Calculated properties

- magnesium indium oxide (MgIn2O4) (space group Cmcm): r2SCAN density 6.473 g cm⁻³, avg. NN distance rNN 2.133 Å, a 3.072 Å, b lattice parameter 10.32 Å, lattice parameter c 10.29 Å, mean bond length between the In site and its 6 nearest neighbours 2.183 Å
- cesium hydrosulfide (CsHS) (space group P21/m): LDA (remark: doubtful: it includes the strain energy of another functional's geometry) formation enthalpy -0.9 eV per atom [experiment: CsHS (Pm-3m): formation enthalpy -263 kJ/mol (298 K)]
- cobalt monogermanide (CoGe) (space group Pnma), with the lattice vectors of CoSi: PBEsol+SOC DOS within ~0.4 eV of EF 0.586 states/eV per atom, maximum spin magnetic moment on a single atom 0.113 μB, highest atom-resolved orbital moment mL in absolute value 0.005 μB
- silver trifluoride (AgF3) (space group R-3c): vdW-DF3-opt1 (remark: doubtful: it relaxed to a cell whose proportions differ from the given one's by over 8%) volume 15 Å³ per atom
- hexagonal yttrium oxide (space group P-3m1): r2SCAN density 5.541 g cm⁻³, avg. NN distance rNN 2.270 Å, a 3.656 Å, lattice parameter c 5.847 Å, mean separation ⟨d⟩ between yttrium and its 7 closest neighbors 2.373 Å [experiment: Y2O3 (Ia-3): density 5.01 g/cm³ (theoretical density)]
- Ti4In3 (space group P6/mmm): PBEsol+SOC DOS within ~0.2 eV of EF 0.554 states/eV per atom
- Nb3Mo (space group Immm): r2SCAN density 8.972 g cm⁻³, avg. NN distance rNN 2.787 Å, a 3.250 Å, b lattice parameter 4.553 Å, lattice parameter c 9.374 Å, mean distance between the Nb site and its first-shell neighbors 2.963 Å
- YMn2Pb2 (space group I4/mmm): r2SCAN (remark: not the ground state; without LO-TO splitting) ω_max(Γ) 184 cm^-1
- LaSeCl (space group Pnma): DD-r2SCANH calculated minimum direct energy gap 2.589 eV
- CaSn2Ge2 (space group C2/m): PBEsol volume 25 Å³ per atom
- Sr2SiGeO6 (space group P21): r2SCAN+rVV10 calculated bandgap energy 4.6 eV
- NbSiAs (space group P4/nmm), ε_biax = -2% in the (110) plane: r2SCAN+rVV10 volume 16 Å³ per atom [experiment: unstrained NbSiAs (P4/nmm): volume 16.04 Å³/atom (diffraction)]
- Zr3SSeTe4 (space group P3m1), +1% biaxial strain in the (0001) plane: r2SCAN+rVV10 volume 29 Å³ per atom
- MgCdZn2Se4 (space group P-42m): r2SCAN volume 25 Å³ per atom
- VWCo2Sb2 (space group P-4m2): optB86b-vdW+SOC calculated bandgap energy 0.0 eV
- Al3In3SbAs5 (space group Cm): MACE-MPA-0 (machine-learned potential) speed of sound (longitudinal, polycrystalline) 3.890 km/s, transverse sound velocity vt of the polycrystalline aggregate 1.999 km/s, Debye temperature ΘD from the average sound velocity 220.2 K
- Rb2GaF5 (space group P4/mmm): PET-MAD-S 1.6 (machine-learned potential) minimum optical phonon frequency ω_min at the Γ point (imaginary modes negative) 68.60 cm^-1
- HZO (HfZrO4) (space group I-4m2), ε_biax = +1.5% in the (001) plane: r2SCAN volume 14 Å³ per atom
- In2AlAsSb2 (space group I-4m2): r2SCAN calculated bandgap energy 0.5 eV
- GaB2P2Sb (space group P3m1): MS0 calculated bandgap energy 0.7 eV
- La2CoNiSe6 (space group R-3): HSE06 formation enthalpy -1.1 eV per atom
- Mg3Zn2Te5 (space group I-4m2), +2.25% uniaxial strain along [001], other dimensions held: r2SCAN static dielectric constant 9
- Cs2GeF4Br2 (space group I4/mmm): r2SCAN volume 29 Å³ per atom
- Cs2CdCl2Br2 (space group I4/mmm): PBE0 calculated bandgap energy 4.7 eV